Simulation summary

Se₃TeVW (space group P3m1), constrained to the NbWSe₃Te lattice by rVV10 (remark: without LO-TO splitting) → highest-frequency Γ mode without LO–TO splitting 309 cm⁻¹
Ag2Ga2SeSTe2 (space group P1) by r2SCAN → atomic volume 26.7 Å³/atom
AlMgYZn₂ (space group I4̄m2) by HSE06 → calculated energy gap 0.00 eV
Ir₇Ti (space group Fm3̄m), (001)-plane biaxial strain: +2% by r2SCAN → lowest optical phonon frequency at Γ (imaginary shown as negative) 92.11 cm⁻¹
Ge₃O₄ (space group P2₁/c), -0.75% uniaxial deformation along [001] by r2SCAN+rVV10 → elastic strain energy 0.357 meV/atom, uniaxial stress (+ tensile, − compressive) -1.137 GPa
SeIBr (space group P1) by rVV10 → atomic volume 36.6 Å³/atom
CaCoGaLa (space group F4̄3m) by r2SCAN (remark: not the ground state) → formation energy -0.18 eV/atom
IrNb₂Ta (space group P4₂/mmc) by PBEsol → C33 482.0 GPa, C44 87.82 GPa, ν_VRH 0.297, aggregate compressional wave velocity VP 5.377 km s⁻¹, transverse acoustic velocity vT in polycrystalline form 2.889 km s⁻¹, elastic Debye temperature θD 375.8 K
C₂NbTi (space group R3m) by PBEsol → formation energy -0.58 eV/atom
SSe₅Sn₃ (space group R3) by rVV10 → calculated minimum direct band gap 0.432 eV [observed: SSe5Sn3 (alloy, P-3m1): optical gap = 1.41 eV (300 K, piezoreflectance)]
Hg₅S₅TeZn (space group Cm) by MS1 (remark: doubtful: it includes the strain energy of another functional's geometry) → formation energy -0.17 eV/atom
Br₂CdCl₂K₂ (space group C2/m) by LDA → conduction-band effective mass 0.33 m₀